compound; space group; system; method; remark; computed E_gap [eV]; lab value
AuAg2Sn2; I4mm; -; DFT (PBEsol); -; 0.0; -
Ag4Cu; C2/c; (001) surface, d_slab = 4.6 Å; DFT-LDA; -; 0.0; -
Rh2PtIn; I4/mmm; -; HSE06 hybrid DFT; -; 0.0; -
Sc4PtIn3; P4/mmm; -; HSE06 hybrid DFT; -; 0.0; -
HfZrTi2N4; R-3m; (11-20) surface, d_slab = 6.2 Å; HSE06 hybrid DFT; -; 0.0; -
Rb2K2LiAgAs2; P-1; -; HSEsol; -; 1.6; -
Y5Ir2; C2/c; -; DFT (PBEsol); -; 0.0; -
FeSi (iron monosilicide); -; film, in (110) orientation,, approx. thickness 14 Å, Ru instead of the outermost Fe; rev-vdW-DF2; -; 0.0; -
SrAuAs; I4_1md; (110) surface, d_slab = 7.7 Å; HSE06 hybrid DFT; -; 0.8; -
TiPdSi; Pnma; -; HSE06 hybrid DFT; -; 0.0; -
BaYZn2Ge2; P-3m1; (11-20) surface, d_slab = 4.2 Å; r2SCAN meta-GGA; -; 0.0; -
TiInNi2O6; R3; -; r2SCAN meta-GGA; -; 0.0; -
YScAlInN4; P2/m; -; HSEsol; -; 2.5; -
L12 YPd3; -; -; MS1; -; 0.0; band gap = 0 eV (a metal, no gap)
La2CoPtGe4; Amm2; (110) surface, d_slab = 6.1 Å; HSE12s; -; 0.0; -
Pd3AuBi6Sb2; R-3; (0001) surface, 4.0 Å film; HSE06 hybrid DFT; -; 0.0; -
CoGa2; I4/mmm; (100) surface, d_slab = 4.0 Å; PBEsol+DMFT; -; 0.0; -
MgAg3Zn3; -; film, in (0001) orientation,, roughly 9 angstroms thick, using the ordered phase's crystallographic axes, outermost silver atoms replaced by mercury; HSE06 hybrid DFT; -; 0.0; -
InS (indium monosulfide); C2/m; -; DD-RSH-CAM; -; 1.8; InS (β, orthorhombic, Pnnm): band gap = 2.07 eV (indirect)
WInOBr4; P-1; -; rev-vdW-DF2; doubtful: it relaxed to a cell whose proportions differ from the given one's by over 8%; 0.0; -
SnGeBi2Se5; Cm; (010) surface, d_slab = 8.7 Å; HSE06 hybrid DFT; -; 0.8; -
LiO (lithium peroxide); P-6m2; (11-20) surface, d_slab = 6.2 Å; HSE12; -; 4.2; bulk LiO (P63/mmc): optical gap = 3.0 eV (powder, 295 K, UV/Vis diffuse reflectance)
AlAsO4 (aluminum arsenate); P2_1; -; HSE06 hybrid DFT; -; 6.3; -
La3NTeSe; P2_1/m; (110) surface, d_slab = 11.4 Å; HSE06 hybrid DFT; -; 0.0; -